Calculated properties

With r2SCAN+rVV10, we obtain for orthorhombic carbon dioxide (Pnma) a volume per atom of 13.5 A^3/atom. Experimentally, CO2 (Pa-3) has a volume of 14.82 Å³/atom (150 K, diffraction).
Calculations on cubic TiCu₃ (Pm3̄m) (in the unit cell of TiPd₃) with r2SCAN+SOC yield a mean density of states in a window of roughly ±0.2 eV centred on E_F of 1.210 states/eV per atom, a largest on-site spin moment of 1.068 μB and a magnitude of the largest atomic orbital magnetic moment of 0.009 μB.